Q: What does HSE give for cubic TaCu₃ in Pm-3m (lattice parameters set to VCu₃ values)?
A: The wavenumber of the lowest-lying optical phonon at the Brillouin zone centre (negative if imaginary) is 108.3 1/cm.

Q: What does GGA-PBEsol give for TaCo3 in Pmmn?
A: The volume per atom is 11.7 Å³ per atom.
Experiment gives TaCo3 (Pm-3m) a volume of 12.36 Å³/atom (diffraction).

Task: estimate the B3PW91 result for triclinic Sr₂LaRuO₆ in P-1 (remark: not the ground state).
Answer: maximum local spin moment 2.176 μB

Task: estimate the GGA-PBEsol result for monoclinic CdHgZn₄Se₂Te₄ in C2.
Answer: ΔEf -0.40 eV atom⁻¹

Task: estimate the HSE result for rhombohedral Hg₃Zn₂S₅ in R3m.
Answer: calculated bandgap energy 1.01 eV

Task: estimate the HSE result for tetragonal AgCuHgGeTe₄ in I-4.
Answer: volume per atom 30.5 Å³ per atom

Task: estimate the r²SCAN result for trigonal Ca₂SnS₃ in P-3m1 (remark: without LO-TO splitting).
Answer: highest optical phonon frequency at Γ 303 1/cm

Q: What does GGA-PBEsol give for monoclinic Nb₈Ni₃Ru in C2/m (remark: doubtful: the cells may differ in a second way, such as a distortion that only some of them made, so their differences needn't come from the stated change)?
A: The maximum zone-centre phonon frequency ω_max of the modelled cell is 259.3 1/cm.

Q: What does GAM give for trigonal MgCu₂Se₂ in P-3m1?
A: The compression modulus is 51 GPa.

Q: What does AM05 give for orthorhombic Cu₂SnTe₃ in Imm2?
A: The calculated bandgap energy is 0.00 eV.

Q: What does HSE give for monoclinic Ca₂LaNbO₆ in C2/m?
A: The calculated smallest valence-to-conduction band gap at the same k-point is 4.678 eV.

Task: estimate the PET-OMat-S (machine-learned potential) result for MoRhCu in Imm2 (remark: without LO-TO splitting).
Answer: highest optical phonon frequency at Γ 237 1/cm

Q: What does HSE give for tetragonal YTiInAl in P4mm (remark: not the ground state)?
A: The magnetization M is 0.26 μB/atom.

Q: What does r²SCAN give for cubic ZrTa₂ in Fd-3m?
A: The electronic density of states near the Fermi level (within about 0.2 eV) is 2.139 states/eV per atom, the intraband plasma frequency ωp (isotropic average) is 4.125 eV and the direction-averaged resistivity scaling figure of merit (ρ0λ) is 7.182 10⁻¹⁶ Ω m².

Q: What does HSE give for trigonal BaCd₂P₂ in P-3m1?
A: The calculated smallest valence-to-conduction band gap at the same k-point is 1.383 eV.
Measurements on it find a band gap of 1.46 eV (powder, photoluminescence).

Q: What does r²SCAN give for NiAs-type SnCu in P63/mmc?
A: The electronic density of states near the Fermi level (within about 0.2 eV) is 0.299 states/eV per atom and the average Fermi velocity is 11.76 10⁵ m/s.

Task: estimate the HSE06+D3(BJ) result for monoclinic ZrS₃ in P2₁/m (ε_biax = -2.4% in the (001) plane).
Answer: calculated bandgap energy 1.61 eV
Experiment gives unstrained ZrS3 (P21/m) a band gap of 2.0 eV (roughly, at an unstated temperature).

Task: estimate the r²SCAN result for rhombohedral Al₄C₃.
Answer: volume per atom 11.4 Å³ per atom
Measurements on Al4C3 (R-3m) find a volume of 11.42 Å³/atom (diffraction).

Task: estimate the GGA-PBEsol result for tetragonal MgCdSi₂P₄ in I-4 (ε_biax = -2.4% in the (001) plane).
Answer: energy difference ΔE with respect to the unstrained lattice 7.216 meV atom⁻¹ and ⟨σ∥⟩ (tension positive) -2.384 GPa

Q: What does GGA-PBEsol give for tetragonal RuIr₂CuAl₄ in P4mm?
A: The wavenumber of the lowest-lying optical phonon at the Brillouin zone centre (negative if imaginary) is 83.83 1/cm, the 300 K lattice-scattering resistivity in the basal plane is 8.359 uOhm cm, the c-axis electron-phonon resistivity at 300 K is 10.55 uOhm cm, the λep is 0.181 and the mean free path le of conduction electrons at 300 K is 23.00 nm.

Task: estimate the r²SCAN+D3(BJ) result for trigonal Ag₂Ga₂S₃Te in P3m1 (lattice parameters set to In₂Ga₂S₃Te values).
Answer: wavenumber of the lowest-lying optical phonon at the Brillouin zone centre (negative if imaginary) 10.49 1/cm

Task: estimate the GGA-PBEsol result for monoclinic Rb₄HCl₂Br in P2/m (-1% [100] uniaxial strain).
Answer: volume per atom 34.7 Å³ per atom

Task: estimate the GGA-PBEsol result for monoclinic Ba₂Mn₂Ni₂SbAs₃ in C2.
Answer: D_calc 6.731 g cm⁻³, mean NN distance 2.595 Å, a 5.744 Å, unit cell dimension b 12.61 Å, lattice constant c 5.780 Å and β angle of the conventional unit cell 90.01 degrees

Q: What does r²SCANh give for tetragonal NaBeP in P4/nmm?
A: The volume per atom is 15.6 Å³ per atom.

Q: What does DFT-LDA give for tetragonal HfTaAg in P4/nmm?
A: The electronic density of states near the Fermi level (within about 0.2 eV) is 0.792 states/eV per atom.

Task: estimate the HISS+SOC result for LaPdSi in P-6m2 (+2.4% uniaxial strain along [1-100], other dimensions held).
Answer: electronic density of states near the Fermi level (within about 0.2 eV) 0.559 states/eV per atom, average Fermi velocity 5.091 10⁵ m/s, energy difference ΔE with respect to the unstrained lattice 6.230 meV atom⁻¹ and uniaxial normal stress (compression negative) 3.495 GPa

Task: estimate the r²SCAN result for trigonal MgPb₇SSe₇ in P3m1 (remark: doubtful: the cells may differ in a second way, such as a distortion that only some of them made, so their differences needn't come from the stated change; without LO-TO splitting).
Answer: highest optical phonon frequency at Γ 250 1/cm

Q: What does GGA-PBEsol give for tetragonal LaCuNiGe₂ in I-4m2?
A: The resistivity ρ at 300 K is 16.0 uOhm cm.

Task: estimate the OFR2 result for rhombohedral Sr₂Y in R-3m (lattice parameters set to Sr₂Ca values).
Answer: electronic density of states near the Fermi level (within about 0.2 eV) 2.455 states/eV per atom and average Fermi velocity 1.607 10⁵ m/s

Q: What does v2-sregTM give for monoclinic CsVSe₂ in C2/c?
A: The magnetization M is 0.23 μB/atom.

Q: What does r²SCAN give for orthorhombic HfZr₂TiO₈ in Cmm2 (remark: without LO-TO splitting)?
A: The highest optical phonon frequency at Γ is 798 1/cm.

Task: estimate the GGA-PBEsol result for tetragonal Sr₃Y₂O₆ in I4/mmm.
Answer: hole effective mass (harmonic mean over directions) 1.377 m₀